Simulation summary

[DFT (r2SCAN)] TlSbF6 (R-3): computed band gap = 4.74 eV
[MVS] Nd2MnReSn2 (P-4m2), at 4.5 GPa (remark: doubtful): density of states within about 0.2 eV of the Fermi level = 0.747 states/eV per atom, spin polarisation near the Fermi level = 17.10 %, largest spin moment on one atom = 3.766 μB
[AM05] SrPdS2O (Cmcm): density of states within about 0.2 eV of the Fermi level = 0.481 states/eV per atom
[DFT (PBEsol)] magnesium gallium telluride MgGa₂Te₄ (Aem2, #39): formation energy = -0.42 eV/atom
[DFT (PBEsol)] intermetallic NbCo₂Ag (P4/mmm, #123), P4/mmm configuration, 33% heteroatomic pairs: volume = 13.5 Å³/atom
[rev-vdW-DF2] CrSCl (P3m1, #156), P = 2 GPa: largest spin moment on one atom = 2.898 μB, magnetocrystalline anisotropy (positive for an easy axis) = 0.017 meV/atom, magnetocrystalline anisotropy per volume (positive for an easy axis) = 0.148 MJ/m³, orbital moment of the most magnetic element = -0.017 μB
[DFT (r2SCAN)] Al3NiRh (P3m1): elastic constant C33 = 304.2 GPa, elastic constant C44 = 82.66 GPa, Poisson's ratio (Hill average) = 0.274, longitudinal speed of sound in a polycrystal = 6.808 km/s, transverse speed of sound in a polycrystal = 3.799 km/s, elastic Debye temperature = 516.7 K
[hybrid DFT (HSE06)] AuNaCaGeS₄ (C2, #5), biaxial ε∥ = -4.5%, (010) plane: longest distance from Ca to its first shell of neighbours = 3.725 Å, strain normal to the (010) plane = 3.903 %
[optB86b-vdW] Cu3Mg (Pm-3m): volume = 13.1 Å³/atom
[hybrid DFT (HSE06)] ruthenium germanide RuGe₂ (P4/mmm, #123) (remark: doubtful: it includes the strain energy of another functional's geometry): formation energy = -0.28 eV/atom
[PET-MAD-S 1.6 (machine-learned potential)] sodium lanthanum arsenide Na₃LaAs₂ (P3̄m1, #164): bulk modulus = 44 GPa
[DFT (r2SCAN)] CdMg₂GeSe₄ (Cm, #8) (remark: doubtful: it includes the strain energy of another functional's geometry): formation energy = -0.91 eV/atom
[DFT (LDA)] KFeO6I (P312), at 5 GPa: largest spin moment on one atom = 1.638 μB
[PBEsol+SOC] intermetallic Sc₂Pt₉Ga (P4/mmm, #123): computed band gap = 0.00 eV
[hybrid DFT (HSE06)] NdPd2Sn2 (I4/mmm) (remark: doubtful: the run may have ended in a false, metastable or unconverged electronic or spin state): density of states within about 0.2 eV of the Fermi level = 1.130 states/eV per atom, spin polarisation near the Fermi level = 55.99 %, largest spin moment on one atom = 3.609 μB
[MACE-MPA-0 (machine-learned potential)] intermetallic MnCoPd₂Cu₈ (I4mm, #107) (remark: without LO-TO splitting): highest zone-center phonon = 230 cm-1
[PET-OMat-S (machine-learned potential)] Fe₂ZrYCGe₂ (Cm, #8): bulk modulus = 135 GPa
[SCAN+rVV10] PbSb3 (R-3m): formation energy = 0.01 eV/atom
[hybrid DFT (HSE06)] YSc2In2N5 (I4/mmm): computed smallest direct gap = 1.711 eV
[rev-vdW-DF2] GaTlSSe (P3m1, #156), uniaxial strain ε = +0.75% along [11̄00]: volume = 26.1 Å³/atom
[DFT (r2SCAN)] Ta2WSi3C6 (P3m1): computed band gap = 0.00 eV
[HSE06@PBE] GeSiO4 (P-421m): computed smallest direct gap = 5.096 eV
[DFT (PBEsol)] Lu₂CN₂O₂ (P3̄m1, #164): electron effective mass = 0.62 m_e
[hybrid DFT (HSE06)] copper tin telluride Cu₂SnTe₃ (Imm2, #44), biaxial ε∥ = +1.5%, (010) plane: energy relative to the unstrained cell = 3.800 meV/atom, mean in-plane stress, positive in tension = 1.370 GPa
[DD-r2SCANH] N (C2/c, #15), P = 4 GPa: computed band gap = 12.83 eV [experiment: N2 (Pa-3): optical gap 8.5 eV (film, 6 K, VUV absorption)]
[BEEF-vdW] CdHg3Zn4Se8 (P3m1): computed band gap = 0.00 eV
[N12] intermetallic CdSc₂Zr (P4/mmm, #123), biaxial ε∥ = +2.25%, (001) plane: density of states within about 0.2 eV of the Fermi level = 1.074 states/eV per atom, mean Fermi velocity = 2.201 10⁵ m/s, mean in-plane stress, positive in tension = 1.626 GPa
[DFT (r2SCAN)] intermetallic Nb₅Ag₂ (I4/mmm, #139), +2.4% equibiaxial strain in (110), other strain components zero: mean distance to the nearest neighbour = 2.827 Å, shortest distance from Ag to its first shell of neighbours = 2.846 Å, longest distance from Ag to its first shell of neighbours = 3.402 Å
[SevenNet-l3i5 (machine-learned potential)] intermetallic Au₃Ag₄ (Immm, #71): formation energy = -0.05 eV/atom
[DFT (PBEsol)] SrTaNO2 (Pmc21), +2% uniaxial strain along [010], other dimensions held: computed band gap = 1.03 eV [experiment: unstrained SrTaNO2 (alloy, I4/mcm): band gap 2.11 eV]
[r2SCAN0] CN₆O (Pnma, #62), biaxial ε∥ = +0.75%, (001) plane: computed band gap = 5.83 eV
[DFT (r2SCAN)] body-centered cubic Ag, uniaxial strain ε = +1.2% along [001]: density of states within about 0.2 eV of the Fermi level = 0.270 states/eV per atom, mean Fermi velocity = 14.42 10⁵ m/s, energy relative to the unstrained cell = -1.268 meV/atom, uniaxial stress, positive in tension = -1.140 GPa